orthorhombic YbMgSc2O5 (ytterbium magnesium scandium oxide) (Cmcm, no. 63) | DFT-PBE | volume 12 Å^3/atom
S5O4 (I-4) | rev-vdW-DF2 | volume 17 Å^3/atom
fcc Pb | DFT-r2SCAN | volume 31 Å^3/atom; vs measured: volume 30.33 Å³/atom (diffraction)
monoclinic VCs2Cl4F2 (C2/m, no. 12) | r2SCAN+rVV10 | volume 27 Å^3/atom
rhombohedral NiMnAc2O6 (nickel manganese actinium oxide) (R-3, no. 148) | r2SCAN+U | volume 12 Å^3/atom
Y2BiO4Cl (P4/mmm) | HSE06+D3 | volume 17 Å^3/atom
trigonal Cs2NaLuCl6 (cesium sodium lutetium chloride) (P-3m1, no. 164) | DFT-PBE | volume 34 Å^3/atom
rhombohedral Mg2Pb6Ge11O30 (R-3, no. 148) | r2SCAN+rVV10 | volume 14 Å^3/atom
BaYFe2O5 (Pmma) | r2SCAN+U | volume 13 Å^3/atom; vs measured: volume 12.97 Å³/atom (diffraction)
Cs2MnCl5 (Pnma) | r2SCAN+U | volume 31 Å^3/atom
monoclinic P2S2 (P21/m, no. 11) | r2SCAN+D4 | volume 24 Å^3/atom; vs measured: P2S2 (C2/c): volume 23.57 Å³/atom (diffraction)
monoclinic SrB2O4 (C2/c, no. 15) | DFT-PBE | volume 13 Å^3/atom; vs measured: SrB2O4 (Pbcn): volume 12.26 Å³/atom (293 K, diffraction)
monoclinic Ni2MnSe4 (nickel manganese selenide) (C2/m, no. 12) | r2SCAN+rVV10 | volume 18 Å^3/atom
monoclinic VF4 (vanadium fluoride) (P21/c, no. 14) | r2SCAN+rVV10 | volume 12 Å^3/atom; vs measured: volume 12.83 Å³/atom (diffraction)
rhombohedral ZnFe3O6 (zinc iron oxide) (R3, no. 146) | r2SCAN+U | volume 10 Å^3/atom
monoclinic Mg4Ni2PtO8 (magnesium nickel platinum oxide) (C2/m, no. 12) | r2SCAN+U | volume 10 Å^3/atom